DFT results

Ga3AlB3N7 (space group R3m, #160), under 12 GPa pressure
functional: DFT (r2SCAN)
remark: without LO-TO splitting
top optical phonon: 1257 cm⁻¹

W2O2I7Br (space group P1)
functional: HISS+SOC
calculated band gap: 0.21 eV

LiZrCu4 (space group F-43m, #216)
functional: hybrid DFT (HSE06)
remark: without LO-TO splitting
top optical phonon: 354 cm⁻¹

CaNi2Sn2O7 (space group I4/mmm)
functional: DFT (PBEsol)
remark: not the ground state
bulk modulus: 155 GPa

CsRb2AuC4N4 (space group Cc, #9)
functional: r2SCAN+D3(BJ)-ATM
remark: doubtful: it includes the strain energy of another functional's geometry
energy of formation: -0.27 eV per atom

Mg2In (space group Immm, #71)
functional: DFT (PBEsol)
calculated band gap: 0.00 eV
lab value: Mg2In (P-62m): band gap = 0 eV (a metal, no gap)

Zr6FeIn2 (space group P-62m, #189)
functional: hybrid DFT (HSE06)
energy of formation: -0.12 eV per atom

YFe2Ga2C (space group P4/mmm, #123)
functional: hybrid DFT (HSE06)
bulk modulus: 168 GPa

AlB5Sb5As (space group Pm, #6)
functional: PET-OMat-S (machine-learned potential)
lowest optical phonon at the zone centre (negative if imaginary): 72.92 cm⁻¹

Cr3Si-type Nb3Rh
functional: optB88-vdW
volume: 17.2 Å³ per atom
lab value: volume = 16.73 Å³/atom (diffraction)

WPt2Ni (space group I-4m2)
functional: DFT (PBEsol)
elastic constant C13: 236.6 GPa
elastic constant C33: 418.4 GPa
elastic constant C44: 153.2 GPa
Drude plasma energy (mean over directions): 4.732 eV
Drude plasma energy (in the basal plane): 5.348 eV
Drude plasma energy (along c): 3.159 eV

dimagnesium silicate (space group Cmc2_1, #36)
functional: DFT (r2SCAN)
lattice constant a: 2.764 Å
lattice constant b: 9.376 Å
lattice constant c: 9.365 Å
density: 3.850 g/cm³
mean distance to the nearest neighbour: 1.846 Å
lab value: Mg2SiO4 (olivine, Pnma): density = 3.224 g/cm³ (single crystal, 298 K, bulk density of crystal)